Computed values

| crystal | symmetry | case | method | remark | result | experiment |
|---|---|---|---|---|---|---|
| tetragonal BaSb5O8 | P4/m | - | HSE06 | - | computed band gap 0.00 eV | - |
| tetragonal UCoGa5 | P4/mmm | +3% uniaxial strain along [001] | PBEsol | - | density of states within about 0.2 eV of the Fermi level 0.743 states/eV per atom; energy relative to the unstrained cell 8.229 meV/atom; uniaxial stress, positive in tension 5.083 GPa | - |
| trigonal Ti3S3Se2Te | P3m1 | - | r2SCAN+D3(BJ) | - | energy of formation -1.22 eV per atom | - |
| Co3Ni2Si5 | C2/m | on the lattice of Co3Pt2Si5 | PBEsol | - | density of states within about 0.2 eV of the Fermi level 0.523 states/eV per atom | - |
| cubic Ir2ZnAl | Pm-3m | - | GAM | - | energy relative to the Fm-3m order -3.881 meV/atom | - |
| trigonal Ca2Hg6S5Se3 | P3m1 | - | PET-OMat-S+D3(BJ) (machine-learned potential) | without LO-TO splitting | top optical phonon 309 cm⁻¹ | - |
| orthorhombic Co2NiCuAl4 | Amm2 | - | r2SCAN | - | density of states within about 0.2 eV of the Fermi level 0.459 states/eV per atom; shear modulus (Hill average) 89.79 GPa; Young's modulus (Hill average) 230.2 GPa; Poisson's ratio (Hill average) 0.282; longitudinal speed of sound in a polycrystal 6.942 km/s; transverse speed of sound in a polycrystal 3.826 km/s | - |
| hexagonal FePdS2 | P-6m2 | at 8 GPa | HISS | doubtful | spin polarisation near the Fermi level 63.52 %; largest spin moment on one atom 3.062 μB | - |
| tetragonal VO | I-4m2 | - | HSE06 | - | density of states within about 0.4 eV of the Fermi level 0.303 states/eV per atom; largest spin moment on one atom 1.797 μB | - |
| cubic Co2GaGe | Fm-3m | - | PBEsol | - | elastic constant C12 151.6 GPa; elastic constant C44 59.75 GPa; largest spin moment on one atom 0.615 μB; Poisson's ratio (Hill average) 0.359; longitudinal speed of sound in a polycrystal 5.405 km/s; transverse speed of sound in a polycrystal 2.536 km/s | - |
| tetragonal Ta2Si | I4/mcm | +0.8% uniaxial strain along [110] | r2SCAN+SOC | - | density of states within about 0.2 eV of the Fermi level 0.406 states/eV per atom; energy relative to the unstrained cell 1.065 meV/atom; uniaxial stress, positive in tension 2.739 GPa | - |
| MgSiO3 post-perovskite | Cmcm | -1.2% uniaxial strain along [100] | PBEsol | - | volume 8.1 Å³ per atom | unstrained MgSiO3 (Pbca): volume 10.42 Å³/atom (diffraction) |